monoclinic Gd2O3 by r²SCAN -> formation energy -3.71 eV/atom [lab value: formation enthalpy = -1819.6 kJ/mol (monoclinic, 298 K)]
Nb2CaO6 [#14] by r²SCAN -> formation energy -3.12 eV/atom [lab value: Nb2CaO6 (Pbcn): formation enthalpy = -2664 kJ/mol (powder, 298.15 K)]
IrAl3 [P63/mmc] by PBEsol -> formation energy -0.65 eV/atom
SrMgMnP2O8 [#2] by r²SCAN+U -> formation energy -2.87 eV/atom
Sm2H4Se [R-3m] by HSE06+D3 -> formation energy -1.18 eV/atom
CuTiHf [#129] by r²SCAN -> formation energy -0.12 eV/atom
CoTe [#194] by r²SCAN -> formation energy -0.04 eV/atom [lab value: formation enthalpy = -37.6 kJ/mol, or -0.195 eV/atom (NiAs type, 298 K)]
MnP-type PtSi by r²SCAN -> formation energy -0.69 eV/atom [lab value: formation enthalpy = -0.62 eV/atom (298.15 K)]
CuBaSF [#129] by HSE06 -> formation energy -2.24 eV/atom
Zr2Dy2O7 pyrochlore by HSE06 -> formation energy -3.63 eV/atom
GdSnTe [P4/nmm] by r²SCAN+rVV10 -> formation energy -1.13 eV/atom
CsCl-type YSb [Pm-3m] by r²SCAN -> formation energy -0.94 eV/atom [lab value: YSb (NaCl type, Fm-3m): formation enthalpy = -53 kcal/mol]
VCdO3Cl [#62] by r²SCAN+rVV10 -> formation energy -2.10 eV/atom
KCu3TiSe4 [P-43m] by HSE06 -> formation energy -0.83 eV/atom
wolframite InTaO4 [P2/c] by r²SCANh -> formation energy -2.65 eV/atom
GaPSe2S2 [P222] by r²SCAN+rVV10 -> formation energy -0.38 eV/atom
tetragonal Ta5Si3 by r²SCAN -> formation energy -0.62 eV/atom [lab value: formation enthalpy = -0.4339 eV/atom]
WTa2 [#139] by r²SCAN+rVV10 -> formation energy -0.08 eV/atom
GeSbTe [#12] by rev-vdW-DF2 -> formation energy 0.05 eV/atom
Cu4CaAs3 [#123] by r²SCAN -> formation energy -0.35 eV/atom
WTaAgO6 [#146] by HSE06 -> formation energy -2.08 eV/atom
SbS [#164] by optB86b-vdW -> formation energy -0.21 eV/atom
Ca5Sb3 [#193] by r²SCAN -> formation energy -1.18 eV/atom
BaCu3Se3 [Immm] by r²SCAN -> formation energy -0.80 eV/atom
Sr2ZnGeSi2 [Pmm2] by r²SCAN+rVV10 -> formation energy -0.54 eV/atom
InCu2Ca [#225] by r²SCAN -> formation energy -0.14 eV/atom
AuNiSb4 [#14] by r²SCAN -> formation energy -0.12 eV/atom
antifluorite Li2O by r²SCAN -> formation energy -1.98 eV/atom [lab value: formation enthalpy = -142.4 kcal/mol (fluorite type, 298 K)]
Cu4Te5S [Pmmn] by r²SCAN -> formation energy -0.02 eV/atom
AuPdCa4 [#15] by r²SCAN -> formation energy -0.58 eV/atom
Ti3ScN4 [#139] by r²SCAN -> formation energy -1.98 eV/atom
Zn2SrSb2 [#164] by r²SCAN -> formation energy -0.61 eV/atom